Calculated properties

WC run on ordered In0.5Sc0.5BN2 (space group P3m1, No. 156), on the lattice of InAlB2N4 finished: computed lowest direct bandgap = 1.499 eV
r²SCAN run on CdSr2BaTe4 (space group P2/m, No. 10) finished: computed lowest direct bandgap = 1.063 eV
M08-HX run on Cd3Mg3S4Se2 (space group P3m1, No. 156), +1.5% biaxial strain in the (0001) plane finished: computed lowest direct bandgap = 4.557 eV
HSE06 run on N-Nb2O5, -3.6% biaxial strain in the (001) plane finished: computed lowest direct bandgap = 3.756 eV, total energy per atom referenced to zero strain = 47.71 meV atom⁻¹, half-trace of the in-plane stress tensor (compression negative) = -14.77 GPa [experiment: unstrained Nb2O5 (orthorhombic, Pbam): band gap = 3.5 eV]
DSH run on C3H6N8 (space group P-1, No. 2), at 4 GPa finished: computed lowest direct bandgap = 6.633 eV
LDA run on Sc3InGaN5 (space group Imm2) finished: computed lowest direct bandgap = 1.011 eV
HSE06+D3 run on rhombohedral Se (space group R-3, No. 148), at 4.5 GPa (remark: doubtful: two programs disagree under rev-vdW-DF2) finished: computed lowest direct bandgap = 1.925 eV [experiment: Se (P3221) at ambient pressure: smallest direct gap = 1.95 eV (at an unstated temperature)]
LDA run on scheelite-type BaWO4 (space group I41/a), +1% biaxial strain in the (100) plane finished: computed lowest direct bandgap = 4.658 eV
HSE06@PBE run on SnGe4SiN8 (space group Pm), +3.6% shear strain between [100] and [010] finished: computed lowest direct bandgap = 3.347 eV
HSE03 run on Tl2SeCl4Br2 (space group I4/mmm, No. 139) finished: computed lowest direct bandgap = 3.025 eV
HSE06+D3(BJ) run on C3H20N4Se10 (space group Fmm2, No. 42) finished: computed lowest direct bandgap = 1.956 eV
r2SCANh run on ordered RbMg0.5Cd0.5F3 (space group Fm-3m, No. 225), +2% biaxial strain in the (001) plane finished: computed lowest direct bandgap = 6.783 eV
optB88-vdW run on C9H6FeO8 (space group P-1, No. 2), at 1 GPa finished: computed lowest direct bandgap = 2.350 eV
HSE06 run on ZrLiNaF6 (space group P312, No. 149), on the lattice of NaLiTiF6 finished: computed lowest direct bandgap = 9.227 eV
MS-PBEl run on ordered Mg0.4Hg0.6S0.8Se0.2 (space group Imm2, No. 44) finished: computed lowest direct bandgap = 0.856 eV
rev-vdW-DF2 run on Zr2TiS4Se2 (space group P3m1) (remark: doubtful: the gap is so narrow that the bands may be crossed or inverted) finished: computed lowest direct bandgap = 0.048 eV
HSE06 run on AlSiO3 (space group P-31m), +1% biaxial strain in the (0001) plane finished: computed lowest direct bandgap = 6.980 eV, hole eff. mass (directional harmonic avg.) = 0.791 m0, total energy per atom referenced to zero strain = 2.732 meV atom⁻¹, half-trace of the in-plane stress tensor (compression negative) = 4.287 GPa
HSE06 run on CuNCO (space group Cm, No. 8) finished: computed lowest direct bandgap = 4.335 eV, hole eff. mass (directional harmonic avg.) = 2.953 m0
LAK run on InGaSeTe (space group P-6m2) finished: computed lowest direct bandgap = 0.520 eV
HSE06 run on Al6NP3As2 (space group Pm, No. 6) finished: computed lowest direct bandgap = 0.804 eV
SCAN+rVV10 run on XeN2O4F2 (space group P-1, No. 2) finished: computed lowest direct bandgap = 2.837 eV
HSE06 run on TiCu2Se2Te (space group Imm2, No. 44) finished: computed lowest direct bandgap = 1.315 eV
LDA run on Li2SiTe3 (space group Imm2, No. 44) (remark: doubtful: the gap is so narrow that the bands may be crossed or inverted) finished: computed lowest direct bandgap = 0.194 eV
evGW0@PBEsol run on IrAgS2 (space group P-3m1, No. 164) finished: computed lowest direct bandgap = 1.009 eV
MS0 run on SnPt2S2Se4 (space group P-3m1) (remark: doubtful: the gap is so narrow that the bands may be crossed or inverted) finished: computed lowest direct bandgap = 1.104 eV
r²SCAN run on LiHfNO (space group Pmmn) finished: computed lowest direct bandgap = 2.399 eV
HSE06 run on Cu3Mg2SbO6 (space group R-3c, No. 167), -2.4% biaxial strain in the (10-10) plane finished: computed lowest direct bandgap = 2.690 eV
HSE06 run on SnCdPb2S4 (space group R3m, No. 160) finished: computed lowest direct bandgap = 0.888 eV
HSE06 run on Mg2SiO4 (space group P-3m1), -0.75% uniaxial strain along [1-100] finished: computed lowest direct bandgap = 6.655 eV, median optical excitation energy = 14.38 eV [experiment: unstrained Mg2SiO4 (Pnma): optical gap = 8.4 eV (optical absorption and reflectivity)]
GW (G0W0@r2SCAN) run on ordered YSc1.5Ga0.5N3 (space group Pm, No. 6) finished: computed lowest direct bandgap = 1.129 eV
B3PW91 run on Cu2ZnSnSe4 (space group I-42m) finished: computed lowest direct bandgap = 0.881 eV [experiment: Cu2ZnSnSe4 (I-4): band gap = 1.0 eV]
r²SCAN run on Ga7As3Sb4 (space group R3) finished: computed lowest direct bandgap = 0.516 eV